Simulation summary

crystal  space group  case  functional  remark  result  measured
monoclinic ordered Cd0.5Hg0.5InAlO4  Pm  -  SCAN  -  mean electron effective mass 0.22 electron masses  -
HfSiO4  P-6m2  +1% biaxial strain in the (10-10) plane  DFT-r2SCAN  -  volume 23 Å³ per atom  unstrained HfSiO4 (I41/amd): volume = 10.73 Å³/atom (diffraction)
Bi2Te2Se  -  nanosheet  PBEsol+D3(BJ)  -  mean electron effective mass 0.09 electron masses  -
rhombohedral GeSi13  R3m  -  GFN1-xTB (tight binding)  -  mean electron effective mass 0.35 electron masses  -
trigonal Sc2CS  P3m1  -  PET-OMat-S (machine-learned potential)  -  formation energy -0.9 eV per atom  -
monoclinic BiSbSe3  C2  -  GLLB-SC  -  mean electron effective mass 0.25 electron masses  -
rhombohedral CoAg  R-3m  under uniaxial strain of +2.25% in the [0001] direction  MACE-MPA-0 (machine-learned potential)  -  energy relative to the unstrained cell 3.619 meV/atom; uniaxial stress, positive in tension 3.477 GPa  -
alpha-Co  P63/mmc  -  DFT-PBEsol  -  elastic constant C12 189.4 GPa; elastic constant C13 130.9 GPa; elastic constant C33 465.3 GPa; elastic constant C44 110.7 GPa; largest spin moment on one atom 1.572 μB  C12 = 165 GPa (hcp), C13 = 103 GPa (hexagonal, single crystal, 298 K, adiabatic), C33 = 358 GPa (hcp, single crystal), C44 = 75.5 GPa (hcp, single crystal), ordered moment = 1.71 μB (powder, for Co)
matlockite-type SrFBr  P4/nmm  +5.4% [001]/[110] shear strain  DFT-PBEsol  without LO-TO splitting  highest zone-center phonon frequency 291 cm⁻¹  -
Mo2SeTe3  -  sheet, +0.75% biaxial strain in its plane  optB86b-vdW  -  density of states within about 0.2 eV of the Fermi level 0.323 states/eV per atom  -
hexagonal NbSiC2  P63mc  -  PW91  -  density of states within about 0.2 eV of the Fermi level 0.442 states/eV per atom  -
tetragonal Sn2PbP2  P-4m2  -  PET-MAD-S 1.6 (machine-learned potential)  -  formation energy 0.1 eV per atom  -
wurtzite MgTe  -  (0001) in-plane biaxial strain of +0.75%  HSE06@PBE  -  theoretical band gap 3.0 eV  unstrained MgTe (β, wurtzite, P63mc): band gap = 3.49 eV (direct)
Ag2CdSiSe4  C2  -  DFT-PBEsol  -  volume 25 Å³ per atom  -
tetragonal Li4AsH  I41/a  under uniaxial strain of -1.5% in the [001] direction  DFT-PBEsol  -  lowest optical phonon at the zone centre (negative if imaginary) 78.59 cm⁻¹; mean electronic relative permittivity 7.442; long-wavelength refractive index (mean over directions) 2.728  -
MgGaAlSe4  I-4  at 4 GPa  AM05  -  hole mass (harmonic mean over directions) 0.406 m_e  -
rhombohedral Sc2BiAlO6  R3  -  DFT-r2SCAN  -  theoretical band gap 3.3 eV  -
Zr3TiO8  P-43m  -  PBE0  -  theoretical band gap 5.9 eV  -
β-WSi2  -  (11-20) in-plane biaxial strain of +2%  DFT-r2SCAN  -  energy relative to the unstrained cell 17.07 meV/atom; mean in-plane stress, positive in tension 9.882 GPa  -
orthorhombic Sr2AuSbS4  Pmmm  1.5 GPa  DFT-PBEsol  -  volume 23 Å³ per atom  -
NbMoSi4  Cmme  -  LAK  -  density of states within about 0.4 eV of the Fermi level 0.253 states/eV per atom  -
trigonal LiBSe2  P3m1  -  DFT (LDA)  without LO-TO splitting  highest zone-center phonon frequency 790 cm⁻¹  -
monoclinic MoZr2Se6  C2/m  -  rVV10  not the ground state  density of states within about 0.2 eV of the Fermi level 0.477 states/eV per atom; spin polarisation near the Fermi level 25.44 %; largest spin moment on one atom 0.955 μB  -
Mn2AsPS6  -  sheet, +6% biaxial strain in its plane  DFT-PBEsol  doubtful: the run may have ended in a false, metastable or unconverged electronic or spin state  work function 5.2 eV  -
orthorhombic ordered ZnSe0.75Te0.25  Pmm2  -  DFT (LDA)  -  formation energy -0.6 eV per atom  -
NiCo2Al2  P3m1  -  WC  -  density of states within about 0.2 eV of the Fermi level 1.214 states/eV per atom; spin polarisation near the Fermi level -55.64 %; largest spin moment on one atom 1.145 μB  -
monoclinic NaBiO2  P21/m  -  DFT-r2SCAN  doubtful: it includes the strain energy of another functional's geometry  formation energy -1.4 eV per atom  -
tetragonal MgFeO2  P4/mmm  -  MACE-MPA-0 (machine-learned potential)  -  elastic constant C11 265.9 GPa; elastic constant C12 185.8 GPa; elastic constant C13 -6.99 GPa; elastic constant C33 235.2 GPa; elastic constant C44 -8.50 GPa  -
trigonal TiSnS4  P3m1  cell parameters taken from ZrSnS4  DFT-HSE06  -  theoretical band gap 1.2 eV  -
4H-Ge  -  (0001) in-plane biaxial strain of +4.5%  DFT-PBEsol  -  energy relative to the unstrained cell 38.12 meV/atom; mean in-plane stress, positive in tension 5.917 GPa  -
ZrPtSe4  -  sheet  HSE06@PBE  -  electron affinity 4.6 eV  -
cubic AlVRe2  F-43m  under uniaxial strain of +1.5% in the [001] direction  CHGNet 0.3.0 (machine-learned potential)  -  energy relative to the unstrained cell -0.175 meV/atom; uniaxial stress, positive in tension -0.272 GPa  -